DFT results

Ba2SnOS3 in No. 40
functional: r2SCAN+rVV10
net magnetic moment: 0.0 μB per atom

Ba3Ac2Sb2Se3 in No. 160, compare: mixture
functional: PBEsol
volume in PBEsol: 36.29 Å³ per atom
formation energy in PBEsol: -1.683 eV per atom

Sr4NiRe2O12 in No. 166
functional: r2SCAN+U
remark: the magnetic order is undecided
largest atomic moment: 1.71 μB
magnetisation: 0.10 T
lead of parallel spins over the best other order: 0.0 meV per magnetic atom

FeF3 (iron(III) fluoride) in No. 194
functional: r2SCAN+U
volume: 16 Å³ per atom
lab value: FeF3 (R-3c): volume = 12.98 Å³/atom (diffraction)

CuCl2 in P21/c
functional: r2SCAN+rVV10
formation energy: -0.8 eV per atom
lab value: CuCl2 (C2/m): formation enthalpy = -220.1 kJ/mol (298 K)

CaTe2 in No. 205
functional: r²SCAN
net magnetic moment: 0.0 μB per atom

NbNI in No. 59
functional: r2SCAN+D3
net magnetic moment: 0.0 μB per atom

NaMnF3 (sodium manganese trifluoride) in No. 1
functional: r²SCAN
remark: the magnetic order is undecided
lead of parallel spins over the best other order: -12 meV per magnetic atom

Ba2PaN2 in No. 164
functional: vdW-DF-cx
volume: 24 Å³ per atom

orthorhombic Li2NiO2
functional: r²SCAN
density: 3.77 g/cm³
energy above competing phases: -27 meV/atom
cohesive energy: 4.38 eV/atom

Cs2CrSe2 in Ibam
functional: PBE
largest atomic moment: 3.16 μB
magnetisation: 0.00 T
lead of parallel spins over the best other order: -39 meV per magnetic atom

K2MoCl6 (potassium hexachloromolybdate(IV)) in No. 128
functional: r2SCAN+U+rVV10
net magnetic moment: 0.0 μB per atom